DFT results

| Compound | Space group | System | Theory | Result | expt. |
|---|---|---|---|---|---|
| cesium gold thorium telluride CsAuThTe3 | Cmcm | - | r2SCAN+rVV10 | E_f -1.19 eV per atom | - |
| strontium zirconium chloride SrZrCl6 | P-31c | - | DFT (r2SCAN) | calculated E_gap 4.27 eV | - |
| Al3V(OH)12 | P1 | - | hybrid DFT (HSE06) | calculated E_gap 3.43 eV | - |
| wurtzite-kesterite Ag2ZnSiS4 | - | - | HSEsol | mean atomic volume 20.3 A^3/atom | - |
| lithium nickel copper germanide Li2NiCu3Ge2 | P4/nmm | - | DFT (r2SCAN) | E_f -0.20 eV per atom | - |
| CuAlO2 (copper aluminum dioxide) | I-4m2 | - | DFT-PBE | mean atomic volume 12.9 A^3/atom | CuAlO2 (R-3m): volume 10.04 Å³/atom (diffraction) |
| PbBiO2F | P2_1/m | - | DFT (r2SCAN) | crystallographic density Dx 8.68 g/cc; atomization energy per atom 3.99 eV per atom | - |
| Cs2AuSF | Cmcm | - | hybrid DFT (HSE06) | calculated Eg (direct) 2.60 eV; crystallographic density Dx 4.88 g/cc; energy above the convex hull of competing phases 23 meV/atom | - |
| Na11O4N | I4/m | - | DFT (r2SCAN) | E_f -0.91 eV per atom | - |
| SbAs3TeS5 | P2_1 | - | r2SCAN+D4 | calculated Eg (direct) 1.34 eV | - |
| platinum gallium iodide Pt2GaI7 | I4_1 | compare: mixture | DFT-PBE | PBE band gap 0.82 eV | - |
| bismuth iridium sulfide BiIrS | Pca2_1 | - | hybrid DFT (HSE06) | calculated Eg (direct) 1.69 eV | - |